Simulation summary

| Formula | Space group | System | Theory | Remark | Highest-frequency Γ mode without LO–TO splitting [cm^-1] | observed |
|---|---|---|---|---|---|---|
| monoclinic Na2AcBiSe4 | P2/m | - | MACE-MPA-0 (machine-learned potential) | without LO-TO splitting | 178 | - |
| NiWO4 | P2/c | -2% biaxial strain in the (001) plane | DFT-PBEsol | not the ground state; without LO-TO splitting | 843 | unstrained NiWO4 (monoclinic wolframite, P2/c): highest zone-centre phonon 892 cm⁻¹ (single crystal, 300 K, polarized Raman scattering) |